Computed values

At the PBEsol level, KLaTi2O6 (space group I-42m, #121) ((001) in-plane biaxial strain of +1.5%) shows a cell parameter a of 5.545 Å, a lattice constant c of 7.760 Å, a ρ of 5.147 g/cc, a nearest-neighbor distance averaged over all atoms of 2.085 Å, a shortest La–neighbor distance in the first coordination shell of 2.510 Å and a longest La–X distance (X = first-shell neighbor) of 3.011 Å.
At the PBEsol level, Cu4PdNiSn2 (space group Pmm2, #25) shows a cell parameter a of 4.314 Å, a b-axis lattice constant of 5.395 Å, a lattice constant c of 4.778 Å, a ρ of 9.807 g/cc, a nearest-neighbor distance averaged over all atoms of 2.610 Å and a shortest Pd–neighbor distance in the first coordination shell of 2.676 Å.
At the PBEsol level, Mg2GeSiO6 (space group R3, #146) ((0001) in-plane biaxial strain of -0.5%) shows a cell parameter a of 4.848 Å, a lattice constant c of 13.71 Å, a ρ of 4.380 g/cc, a nearest-neighbor distance averaged over all atoms of 1.854 Å, a shortest Si–neighbor distance in the first coordination shell of 1.780 Å and a longest Si–X distance (X = first-shell neighbor) of 1.846 Å.
According to PBEsol, Ga3AlO6 (space group Cm, #8) has a cell parameter a of 12.15 Å, a b-axis lattice constant of 3.007 Å, a lattice constant c of 5.777 Å, a ρ of 5.386 g/cc, a nearest-neighbor distance averaged over all atoms of 1.858 Å and a conventional-cell β of 104.0 degrees.
At the PBE level, CdZn2O3 (space group P3m1, #156) ((0001) in-plane biaxial strain of -1%) shows a cell parameter a of 3.339 Å, a lattice constant c of 16.85 Å, a ρ of 5.943 g/cc, a nearest-neighbor distance averaged over all atoms of 2.017 Å, a shortest Cd–neighbor distance in the first coordination shell of 2.166 Å and a longest Cd–X distance (X = first-shell neighbor) of 2.220 Å.
According to PBEsol, ZrSi3C2Ge2 (space group P3m1, #156) has a cell parameter a of 3.190 Å, a lattice constant c of 13.54 Å, a ρ of 4.798 g/cc and a nearest-neighbor distance averaged over all atoms of 2.108 Å.
At the PBE level, SnSiGe2 (space group P3m1, #156) (uniaxially strained by +2.4% along [1-100]) shows a cell parameter a of 4.240 Å, a lattice constant c of 13.68 Å, a ρ of 4.626 g/cc, a nearest-neighbor distance averaged over all atoms of 2.509 Å, a shortest Ge–neighbor distance in the first coordination shell of 2.440 Å and a longest Ge–X distance (X = first-shell neighbor) of 2.685 Å.
According to PBEsol, SnSiS (space group P4/nmm, #129) (6 GPa) has a cell parameter a of 3.461 Å, a lattice constant c of 9.173 Å, a ρ of 5.405 g/cc, a nearest-neighbor distance averaged over all atoms of 2.592 Å and an avg. NN distance at the Sn site (9 neighbors) of 2.874 Å.
When Eu2Zn2P3 (C2/m) is measured, a = 15.653, b = 4.127, c = 11.552 Å (single crystal, 200 K, single-crystal X-ray diffraction, on the paper's own axes). At the PBE+U level, Eu2Zn2P3 (space group C2/m, #12) shows a cell parameter a of 15.72 Å, a b-axis lattice constant of 4.145 Å, a lattice constant c of 11.59 Å and a conventional-cell β of 126.7 degrees.
As measured, RbAu (Pm-3m) has a = 4.093 Å (CsCl type) and a density of 6.78 g/cm³ (CsCl type). According to PBE, RbAu (rubidium auride) (space group Pm-3m, #221) has a cell parameter a of 4.194 Å, a ρ of 6.358 g/cc and a nearest-neighbor distance averaged over all atoms of 3.632 Å.
In experiments on unstrained Si3N4 (β, P63/m), a = 7.618, c = 2.915 Å and the density is 3.2 g/cm³ (whisker). At the PBE level, beta-trisilicon tetranitride (uniaxially strained by +1.6% along [0001]) shows a cell parameter a of 7.639 Å, a lattice constant c of 2.972 Å, a ρ of 3.102 g/cc, a nearest-neighbor distance averaged over all atoms of 1.744 Å, a shortest Si–neighbor distance in the first coordination shell of 1.742 Å and a longest Si–X distance (X = first-shell neighbor) of 1.760 Å.
According to PBE, SmLaFe2Sn4 (space group Cmcm, #63) has a cell parameter a of 4.517 Å, a b-axis lattice constant of 17.37 Å and a lattice constant c of 9.697 Å.